Simulation summary

PBEsol run on beta-tritin tetranitride, (0001) slab, 3.4 Å thick layer finished: ionization potential = 6.13 eV [observed: Sn3N4 (Fd-3m): ionisation energy 5.9 eV (film)]
RPBE+U run on Li2TaNbO6 (space group R3), Zn substituting for Li (site 1 of 2), 1 in 8 (remark: doubtful) finished: net spin moment of the cell = 0.000 μB, largest spin moment on one atom = 0.000 μB
PBEsol run on anhydrite-type NaO4Cl finished: lattice constant a = 7.086 Å, lattice constant b = 6.427 Å, lattice constant c = 7.106 Å, density = 2.513 g/cm³, mean distance to the nearest neighbour = 1.611 Å, shortest distance between two atoms = 1.453 Å [observed: a = 6.49 Å (oC24, on the paper's own axes), density 2.499 g/cm³]
PBEsol run on indium aluminum gallium oxide (In2AlGaO6) (space group R3, no. 146) finished: mean electron mass = 0.23 electron masses
LDA run on titanium vanadium nitride (TiVN2) (space group P4/mmm, no. 123), (110) slab, 4.1 Å thick layer finished: density of states within about 0.2 eV of the Fermi level = 0.858 states/eV per atom
PET-MAD-S 1.6 (machine-learned potential) run on AlGaAsSb (space group R3m, no. 160), (11-20) slab, 10.6 Å thick layer finished: surface energy = 0.65 J/m²
PBE run on cesium iridium platinum fluoride (Cs4IrPtF12) (space group P-3m1, no. 164), neutral H in an interstitial position, 36-atom host supercell finished: net spin moment of the cell = 1 μB, largest spin moment on one atom = 0.374 μB
LDA run on strontium manganese oxide (Sr2MnO4), slab model of the (001) surface, ~12 Å thick, outermost Sr replaced by Pb finished: net moment = 0.43 μB per atom
PBE+D3 run on SiGe7 (space group P3m1, no. 156), As replacing Ge (site 6 of 7), site fraction 1/63 finished: calculated gap between filled and empty levels = 0.000 eV
PBEsol run on CrCS (space group Pmn2_1, no. 31), neutral Cr vacancy, 24-atom host supercell finished: density of states within about 0.4 eV of the Fermi level = 0.559 states/eV per atom, spin polarisation near the Fermi level = -0.04 %, net spin moment of the cell = 0.805 μB, largest spin moment on one atom = 0.366 μB
SCAN run on rock-salt YN (space group Fm-3m) finished: calculated band gap = 0.60 eV [observed: band gap 1.5 eV]
PBE run on SnGe3 (space group R3m), (11-20) surface, 6.4 Å film, hydrogen-capped finished: ionization potential = 4.67 eV
PBE0@PBE run on dicesium tin hexaiodide double perovskite, (111) slab, 20.9 Å thick layer finished: electron affinity = 4.95 eV
SevenNet-l3i5 (machine-learned potential) run on indium gallium antimonide (InGaSb2) (space group P3m1, no. 156), (11-20) slab, 4.4 Å thick layer finished: surface energy = 0.29 J/m²
r2SCAN run on HgCdSTe (space group P3m1), (11-20) surface, 6.6 Å film finished: calculated smallest direct gap = 1.667 eV
HSE06@PBE run on Bi2Sb2Se3Te3 (space group Cm, no. 8), two-dimensional crystal, number of layers: 1 (remark: doubtful) finished: electron affinity = 4.53 eV
HSE06@PBE run on beta-gallium sesquiselenide (space group Cc, no. 9), (010) slab, 18.0 Å thick layer finished: calculated smallest direct gap = 2.015 eV [observed: bulk Ga2Se3 (β, Cc): band gap 1.98 eV (300 K, electrical)]
WC run on Co3Tc (space group Pm-3m) finished: volume = 11.0 Å³ per atom
PBE run on Hf2ZrS3Se3, sheet finished: ionization potential = 5.78 eV
PBEsol+D3(BJ)-ATM+SOC run on 3R-tungsten(IV) sulfide, two-dimensional crystal, number of layers: 1 finished: ionization potential = 5.50 eV [observed: WS2 (R3m): ionisation energy 5.74 eV (film, 1 layer)]
PBE run on cubic BaZrO3 (space group Pm-3m) finished: calculated band gap = 3.12 eV [observed: band gap 5.3 eV (cubic perovskite)]
PET-OMat-S (machine-learned potential) run on B11 TiAg (space group P4/nmm), (100) surface, 10.1 Å film finished: surface energy = 1.53 J/m²
PBEsol run on Al8P4SbAs3 (space group R3m) finished: density = 3.183 g/cm³, mean distance to the nearest neighbour = 2.406 Å, lattice constant a = 7.968 Å, lattice constant c = 19.54 Å, mean distance from As to its 4 nearest neighbours = 2.452 Å, mean distance from Sb to its 4 nearest neighbours = 2.567 Å
PBEsol run on 15R-SiC (space group R3m), neutral H interstitial, 40-atom cell finished: largest shift of a host atom = 0.131 Å